Within SevenNet-l3i5 (machine-learned potential), Ga4N6ScY (P3m1) is found to have a frequency of the lowest Γ-point optical mode (negative values denote imaginary frequencies) of 49.92 cm⁻¹. Within GGA-PBEsol, Ba2BiNbO6 (C2/m) (+1.6% [001] uniaxial strain, lateral dimensions fixed) is found to have a frequency of the lowest Γ-point optical mode (negative values denote imaginary frequencies) of 48.48 cm⁻¹, a ⟨ε∞⟩ of 6.074 and a long-wavelength index of refraction (isotropic average) of 2.465. Within HISS, CaInSn4 (C2/m) (remark: doubtful: it relaxed to a cell whose proportions differ from the given one's by over 8%) is found to have a near-Fermi-level density of states (DOS, window half-width ≈ 0.4 eV) of 0.348 states/eV per atom. Within PET-MAD-S 1.6 (machine-learned potential), PtW4 (R-3m) (remark: without LO-TO splitting) is found to have a top zone-centre optical mode of 176 cm⁻¹. Within GGA-PBEsol, Mo5TaTi2 (I4/mmm) is found to have a formation energy of -0.12 eV atom⁻¹. Within GGA-PBEsol, Na3AlAsP (C2/m) (remark: doubtful) is found to have a directional harmonic mean hole mass ⟨1/mh*⟩⁻¹ of 1.516 mₑ. AsCZr2 (P6_3/mmc) (keeping the Ti2CAs lattice) was studied in r²SCAN, where its electrical resistivity at 300 K equals 28.3 uOhm cm. Within r²SCAN, zircon-type lutetium orthovanadate is found to have a formation energy of -3.28 eV atom⁻¹. CdZn5S4Se2 (P3m1) was studied in DFT-LDA, where its directional harmonic mean hole mass ⟨1/mh*⟩⁻¹ equals 0.318 mₑ. Within r²SCAN, B19 MoRh (Pmma) (remark: without LO-TO splitting) is found to have a top zone-centre optical mode of 218 cm⁻¹. AuIn (P6_3/mmc) was studied in WC, where its mean atomic volume equals 22.3 Å^3/atom. Within GGA-PBEsol, barium disilicide (P4_332) (+1.2% (001) biaxial strain) is found to have a strain energy Es of 1.980 meV atom⁻¹ and a half-trace of the in-plane stress tensor (compression negative) of 1.092 GPa. Within HSE, CdSTe2Zn2 (I-4m2) (+1.5% [001] uniaxial strain) is found to have a cell parameter a of 4.246 Å, a c of 18.45 Å, a D_calc of 5.295 g/cm^3, an average nearest-neighbor distance of 2.571 Å, a shortest Cd–X distance (X in the first shell) of 2.799 Å and a distance from cadmium to the furthest atom in its first coordination sphere of 2.799 Å. Within DFT-LDA, Ge2TeSe4S2 (C2) (-3% uniaxial strain along [010]) is found to have a near-Fermi-level density of states (DOS, window half-width ≈ 0.2 eV) of 0.199 states/eV per atom, a strain energy Es of 4.974 meV atom⁻¹ and a σ_uniaxial (tensile > 0) of -2.486 GPa. Within GGA-PBEsol, MoZr4 (C2/m) (keeping the Ta4Mo lattice) is found to have an electrical resistivity at 300 K of 45.5 uOhm cm. Experiment gives unstrained VIr (Cmmm) a volume of 13.67 Å³/atom (diffraction). Within r²SCAN, alpha-VIr (Cmmm) (-1.2% uniaxial strain along [010]) is found to have a mean atomic volume of 13.5 Å^3/atom.